CoPtCu10 (C2/m, #12) was studied in r2SCAN, where its mass density equals 10.37 g/cm3, its average nearest-neighbour interatomic distance equals 2.523 Å, its unit-cell parameter a equals 7.319 Å, its length of lattice vector b equals 7.240 Å, its cell length c equals 5.676 Å and its angle between the a and c axes of the conventional cell equals 108.7 °. YZn3InO6 (R3m, #160) was studied in r2SCAN, where its mass density equals 5.643 g/cm3, its average nearest-neighbour interatomic distance equals 2.012 Å, its unit-cell parameter a equals 3.470 Å, its cell length c equals 41.98 Å and its Y-site bond length averaged over the 5 nearest neighbours equals 2.130 Å. Within r2SCAN, B3PSb2 (P3m1, #156) is found to have a mass density of 5.335 g/cm3, an average nearest-neighbour interatomic distance of 2.108 Å, a unit-cell parameter a of 3.557 Å, a cell length c of 8.720 Å and a B-site bond length averaged over the 4 nearest neighbours of 2.180 Å. Within HSE06, Ga2Si2O7 (Fd-3m, #227) is found to have a mass density of 5.441 g/cm3, an average nearest-neighbour interatomic distance of 1.811 Å, a unit-cell parameter a of 9.090 Å and a Ga-site bond length averaged over the 2 nearest neighbours of 1.968 Å. Within r2SCAN, MoCu (Pmma) is found to have a mass density of 9.695 g/cm3, an average nearest-neighbour interatomic distance of 2.603 Å, a unit-cell parameter a of 4.367 Å, a length of lattice vector b of 2.628 Å, a cell length c of 4.760 Å and a Cu-site bond length averaged over the 12 nearest neighbours of 2.681 Å. CdCu2O3 (Pmmn) was studied in r2SCAN, where its mass density equals 6.747 g/cm3, its average nearest-neighbour interatomic distance equals 1.938 Å, its unit-cell parameter a equals 3.999 Å, its length of lattice vector b equals 9.882 Å, its cell length c equals 3.581 Å and its average distance between Cd and its 6 nearest neighbours equals 2.361 Å. TaWNb2C4 (P3m1, #156) was studied in r2SCAN, where its mass density equals 11.05 g/cm3, its average nearest-neighbour interatomic distance equals 2.229 Å, its unit-cell parameter a equals 3.012 Å, its cell length c equals 11.45 Å and its Nb-site bond length averaged over the 6 nearest neighbours equals 2.271 Å. vaterite CaCO3 (Ama2 model) was studied in HSE06, where its mass density equals 2.644 g/cm3, its average nearest-neighbour interatomic distance equals 1.498 Å, its unit-cell parameter a equals 8.477 Å, its length of lattice vector b equals 6.499 Å, its cell length c equals 4.563 Å and its Ca-site bond length averaged over the 6 nearest neighbours equals 2.393 Å. In experiments on it, a = 8.472, b = 7.157, c = 4.127 Å (293 K, diffraction, on the paper's own axes). In experiments on CaCO3 (calcite, R-3c), the density is 2.712 g/cm³ (298 K, X-ray density). Within r2SCAN, LuRuZn2 (I4/mmm, #139) is found to have a mass density of 10.55 g/cm3, an average nearest-neighbour interatomic distance of 2.787 Å, a unit-cell parameter a of 3.942 Å, a cell length c of 8.240 Å and a Lu-site bond length averaged over the 12 nearest neighbours of 2.830 Å. Within PBEsol, CdZn2SeTeS (Cm) is found to have a mass density of 5.372 g/cm3, an average nearest-neighbour interatomic distance of 2.451 Å, a unit-cell parameter a of 21.50 Å, a length of lattice vector b of 4.120 Å, a cell length c of 7.121 Å and an angle between the a and c axes of the conventional cell of 109.2 °. NiPd5In2Sn4 (Immm, #71) was studied in r2SCAN, where its mass density equals 9.023 g/cm3, its average nearest-neighbour interatomic distance equals 2.707 Å, its unit-cell parameter a equals 5.624 Å, its length of lattice vector b equals 8.786 Å, its cell length c equals 9.648 Å and its average distance between Ni and its 10 nearest neighbours equals 2.733 Å. Within r2SCAN, BaCaB2O5 (C2, #5) is found to have a mass density of 3.802 g/cm3, an average nearest-neighbour interatomic distance of 1.609 Å, a unit-cell parameter a of 6.871 Å, a length of lattice vector b of 9.368 Å, a cell length c of 3.788 Å and an angle between the a and c axes of the conventional cell of 92.06 °. In experiments on BaCaB2O5 (P21/c), the density is 3.759 g/cm³ (single crystal, calculated from X-ray cell, X-ray diffraction). Al4PAs2Sb (R3m, #160) was studied in r2SCAN, where its mass density equals 3.580 g/cm3, its average nearest-neighbour interatomic distance equals 2.454 Å, its unit-cell parameter a equals 4.064 Å, its cell length c equals 39.94 Å and its Al-site bond length averaged over the 4 nearest neighbours equals 2.494 Å. Within r2SCAN, GaB2Sb3 (P3m1, #156) is found to have a mass density of 5.900 g/cm3, an average nearest-neighbour interatomic distance of 2.335 Å, a unit-cell parameter a of 3.905 Å, a cell length c of 9.733 Å and a mean first-shell distance ⟨R⟩ for the Sb site of 2.345 Å. LaIrGaN (P4/nmm, #129) was studied in r2SCAN, where its mass density equals 9.863 g/cm3, its average nearest-neighbour interatomic distance equals 2.162 Å, its unit-cell parameter a equals 3.993 Å, its cell length c equals 8.762 Å and its Ir-site bond length averaged over the 8 nearest neighbours equals 2.637 Å. Within r2SCAN, Hf2C (P-31m) is found to have a mass density of 12.65 g/cm3, an average nearest-neighbour interatomic distance of 2.288 Å, a unit-cell parameter a of 5.632 Å, a cell length c of 5.292 Å and a Hf-site bond length averaged over the 3 nearest neighbours of 2.292 Å. Within HSE06, Ba2ZrHfO6 (P4/mmm) is found to have a mass density of 7.262 g/cm3, an average nearest-neighbour interatomic distance of 2.263 Å, a unit-cell parameter a of 4.183 Å, a cell length c of 8.368 Å and a Hf-site bond length averaged over the 6 nearest neighbours of 2.090 Å. Within r2SCAN, Cu3Te2 (R32, #155) is found to have a mass density of 7.439 g/cm3, an average nearest-neighbour interatomic distance of 2.565 Å, a unit-cell parameter a of 6.453 Å, a cell length c of 8.278 Å and a Cu-site bond length averaged over the 8 nearest neighbours of 2.715 Å. Mg2Ge2As3P (C2) was studied in r2SCAN, where its mass density equals 3.893 g/cm3, its average nearest-neighbour interatomic distance equals 2.428 Å, its unit-cell parameter a equals 12.41 Å, its length of lattice vector b equals 5.932 Å, its cell length c equals 5.891 Å and its angle between the a and c axes of the conventional cell equals 117.9 °. Within PBEsol, LaCuSn (P6_3mc, #186) is found to have a mass density of 7.506 g/cm3, an average nearest-neighbour interatomic distance of 2.824 Å, a unit-cell parameter a of 4.582 Å, a cell length c of 7.815 Å and a Cu-site bond length averaged over the 10 nearest neighbours of 3.130 Å. Within PBEsol, Pt8Pd3Au (C2/m, #12) is found to have a mass density of 19.11 g/cm3, an average nearest-neighbour interatomic distance of 2.749 Å, a unit-cell parameter a of 7.822 Å, a length of lattice vector b of 7.792 Å, a cell length c of 6.237 Å and an angle between the a and c axes of the conventional cell of 108.3 °. TiWRu2 (Cmcm, #63) was studied in r2SCAN, where its mass density equals 12.33 g/cm3, its average nearest-neighbour interatomic distance equals 2.599 Å, its unit-cell parameter a equals 6.580 Å, its length of lattice vector b equals 8.445 Å, its cell length c equals 4.207 Å and its W-site bond length averaged over the 8 nearest neighbours equals 2.720 Å. Within HSE06, Cs2RbCl3 (P-3m1, #164) is found to have a mass density of 3.072 g/cm3, an average nearest-neighbour interatomic distance of 3.434 Å, a unit-cell parameter a of 4.880 Å, a cell length c of 11.99 Å and a Cl-site bond length averaged over the 6 nearest neighbours of 3.456 Å. Within r2SCAN, Cd4Hg2Se4TeS (Cm) is found to have a mass density of 6.234 g/cm3, an average nearest-neighbour interatomic distance of 2.641 Å, a unit-cell parameter a of 16.13 Å, a length of lattice vector b of 4.376 Å, a cell length c of 10.39 Å and an angle between the a and c axes of the conventional cell of 105.6 °. ordered TiGe0.25Si1.75 (P4mm, #99) was studied in r2SCAN, where its mass density equals 4.453 g/cm3, its average nearest-neighbour interatomic distance equals 2.632 Å, its unit-cell parameter a equals 4.530 Å, its cell length c equals 8.372 Å and its Ti-site bond length averaged over the 10 nearest neighbours equals 2.696 Å. BeZnGe2Bi4 (I-4, #82) was studied in r2SCAN, where its mass density equals 7.344 g/cm3, its average nearest-neighbour interatomic distance equals 2.616 Å, its unit-cell parameter a equals 6.188 Å, its cell length c equals 12.46 Å and its Bi-site bond length averaged over the 4 nearest neighbours equals 2.689 Å. AgAu5S2F4 (C2/m, #12) was studied in PBEsol, where its mass density equals 10.16 g/cm3, its average nearest-neighbour interatomic distance equals 2.257 Å, its unit-cell parameter a equals 5.908 Å, its length of lattice vector b equals 12.03 Å, its cell length c equals 5.919 Å and its angle between the a and c axes of the conventional cell equals 106.7 °. HfMnPt2 (I4/mmm, #139) was studied in r2SCAN, where its mass density equals 15.97 g/cm3, its average nearest-neighbour interatomic distance equals 2.818 Å, its unit-cell parameter a equals 4.090 Å, its cell length c equals 7.753 Å and its Hf-site bond length averaged over the 12 nearest neighbours equals 2.842 Å. In3GaAsPSb2 (Cm) was studied in r2SCAN, where its mass density equals 5.385 g/cm3, its average nearest-neighbour interatomic distance equals 2.565 Å, its unit-cell parameter a equals 14.45 Å, its length of lattice vector b equals 4.364 Å, its cell length c equals 7.585 Å and its angle between the a and c axes of the conventional cell equals 99.96 °. Within r2SCAN, Mo4GeC2Sb (P-6m2) is found to have a mass density of 8.903 g/cm3, an average nearest-neighbour interatomic distance of 2.295 Å, a unit-cell parameter a of 3.208 Å, a cell length c of 12.60 Å and a Mo-site bond length averaged over the 3 nearest neighbours of 2.144 Å. SrCaOTe (P6_3mc, #186) was studied in r2SCAN, where its mass density equals 3.997 g/cm3, its average nearest-neighbour interatomic distance equals 2.467 Å, its unit-cell parameter a equals 4.334 Å, its cell length c equals 13.86 Å and its mean first-shell distance ⟨R⟩ for the Ca site equals 2.120 Å. Hg4S3Se (I4/mmm) was studied in r2SCAN, where its mass density equals 9.367 g/cm3, its average nearest-neighbour interatomic distance equals 2.743 Å, its unit-cell parameter a equals 5.599 Å, its cell length c equals 11.05 Å and its Hg-site bond length averaged over the 6 nearest neighbours equals 2.788 Å.